DFT results

formula, symmetry, system, theory, remark, result, measured
Co2GaAl, P4/mmm, "+1.6% equibiaxial strain in (100), other strain components zero", DFT (PBE), -, mean NN distance 2.507 Å; shortest Co–neighbor distance in the first coordination shell 2.506 Å; distance from cobalt to the furthest atom in its first coordination sphere 2.511 Å, -
MgZn3O4, P3m1, +1.2% (0001) biaxial strain, PBE0+D3(BJ), -, theoretical electronic band gap 3.53 eV, "Mg0.25Zn0.75O (alloy, wurtzite, P63mc): band gap = 3.8 eV (film, 300 K, optical absorption)"
AgCuH2O2, P-4m2, -, DFT (PBE), -, formation energy from the elements -0.40 eV/atom, -
CdMnTe2, Cm, -, DFT (PBE), -, formation energy from the elements -0.47 eV/atom, -
2H-WSe2, -, "ε_[1-100] = +2%, uniaxial", PBE+D3(BJ), doubtful, electron band mass 0.48 m_e, -
AgCrF3, I4/mcm, opposite spins on successive (101) layers, DFT (PBEsol), -, density ρ 5.549 g cm⁻³; mean NN distance 2.079 Å, -
Cu2FeMo2O8, P-1, -, PBE+U, -, formation energy from the elements -1.60 eV/atom, -
SnSiO4, C2221, -, MACE-MPA-0 (machine-learned potential), -, volume 17.9 Å³ per atom, -
Ga2Al3NP4, Cm, -0.5% (100) biaxial strain, DFT (PBEsol), -, a-axis lattice constant 12.31 Å; lattice constant b 3.687 Å; unit-cell edge length c 9.059 Å; density ρ 3.345 g cm⁻³; mean NN distance 2.181 Å; shortest N–neighbor distance in the first coordination shell 1.916 Å, -
Sn2Ge3Se5, C2/m, -, DFT (PBEsol), -, density ρ 6.028 g cm⁻³; mean NN distance 2.797 Å; a-axis lattice constant 13.47 Å; lattice constant b 4.037 Å; unit-cell edge length c 9.887 Å; lattice angle β of the conventional cell 119.5 deg, -
WMoN2, P-3m1, -, PET-OMat-S (machine-learned potential), -, second-order elastic constant C44 278.9 GPa, -
HfTiGe2Si2, F222, -1.6% (010) biaxial strain, DFT (PBE), -, volume 15.8 Å³ per atom, -